VNi2Al (space group P4/mmm, no. 123), -2% biaxial strain in the (001) plane / r²SCAN+rVV10 / atomic volume 11 Å3/atom
Nb4Ge2BC (space group P312, no. 149) / MACE-MPA-0 (machine-learned potential) / bulk elastic modulus 188 GPa
CsTlAg2Br4 (space group I222) / PET-OMat-S (machine-learned potential) / formation energy from the elements -1.0 eV per atom
ordered Sr0.5Ca0.5Mg2Al2N4 (space group P1, no. 1), +2.25% biaxial strain in the (001) plane / PBEsol / strain energy 9.485 meV per atom / average of the two in-plane principal stresses (tension taken as positive) 5.513 GPa
Ti4AlC2O (space group P-6m2, no. 187) / r²SCAN+rVV10 / density of states within about 0.2 eV of the Fermi energy 0.358 states/eV per atom
ordered Hf0.5Zr0.5C (space group P4/mmm, no. 123) / TPSS / density of states within about 0.2 eV of the Fermi energy 0.140 states/eV per atom
LiTaO2 (space group P63/mmc, no. 194) / LDA / formation energy from the elements -2.8 eV per atom
TiCr2 (space group Fd-3m, no. 227) / PBEsol / atomic volume 13 Å3/atom [experimental value: TiCr2 (P63/mmc): volume = 14.05 Å³/atom (diffraction)]